NiAl2 in No. 11 by HISS => mean atomic volume 13.2 Å^3/atom
TiPt2S2Se4 in No. 156, under biaxial strain of -0.5% in the (0001) plane by HSE06+D3(BJ) => mean atomic volume 19.1 Å^3/atom
PdCo8 in No. 139, under biaxial strain of +2% in the (001) plane by DFT-r2SCAN => mean atomic volume 11.5 Å^3/atom
NiRhAl2 in R3m by DFT (LDA) => mean atomic volume 13.2 Å^3/atom
KSnS3 in P-1 by DFT-r2SCAN => mean atomic volume 28.0 Å^3/atom
TaNbMoAl in No. 99 by DFT-PBEsol => mean atomic volume 16.5 Å^3/atom
Mn2FeCoHfZrSi4 in No. 3 by DFT-PBEsol => mean atomic volume 13.6 Å^3/atom
wurtzite-stannite CdCu2SiS4 by DFT-PBEsol => mean atomic volume 18.7 Å^3/atom; vs experiment: volume 19.24 Å³/atom (diffraction)
wurtzite CdSe in P63mc by MACE-MPA-0 (machine-learned potential) => mean atomic volume 30.3 Å^3/atom; vs experiment: volume 28.05 Å³/atom (diffraction)
K2TaNbO6 in No. 44, under biaxial strain of +2% in the (010) plane by DFT-r2SCAN => mean atomic volume 13.2 Å^3/atom
SrCaMg3Ga in No. 160 by HSE03 => mean atomic volume 27.6 Å^3/atom
TaNi4 in No. 87 by DFT-PBEsol => mean atomic volume 11.6 Å^3/atom